Computed values

## ordered Hf0.5Ti0.5O2 in #13, uniaxial strain ε = +1% along [001]
DFT-PBE results
average volume per atom: 11.4 Å^3/atom

## HfSiC2 in #186, +0.5% (0001) biaxial strain
PET-OMAD-S (machine-learned potential) results
average volume per atom: 13.1 Å^3/atom

## LaBiAl2O6 in #225
SevenNet-l3i5 (machine-learned potential) results
average volume per atom: 11.0 Å^3/atom

## SnSi5 in #36
SevenNet-l3i5 (machine-learned potential) results
average volume per atom: 24.2 Å^3/atom

## Hf2ZrBC2 in P3m1
PET-OMAD-S (machine-learned potential) results
average volume per atom: 12.9 Å^3/atom

## ZrTi2N3 in #139, +2% (001) biaxial strain
PET-MAD-S 1.6 (machine-learned potential) results
average volume per atom: 10.9 Å^3/atom

## ordered LuGa0.5Al0.5O3 in #146
DFT-PBE results
average volume per atom: 11.6 Å^3/atom

## LaZn in #221
DFT-PBEsol results
average volume per atom: 25.1 Å^3/atom
expt.: volume = 26.37 Å³/atom (diffraction)

## ZrVSi4 in #22
DFT-PBEsol results
average volume per atom: 14.4 Å^3/atom

## MgBeZn2S4 in #160, uniaxial strain ε = +1.2% along [1-100]
DFT-PBEsol results
average volume per atom: 18.8 Å^3/atom

## ordered Ge0.125Si0.875 in #38, uniaxial strain ε = +0.5% along [001]
GFN1-xTB (tight binding) results
average volume per atom: 22.3 Å^3/atom

## CuGaS2 in #123
DFT-PBEsol results
average volume per atom: 15.3 Å^3/atom
expt.: CuGaS2 (I-42d): volume = 18.75 Å³/atom (diffraction)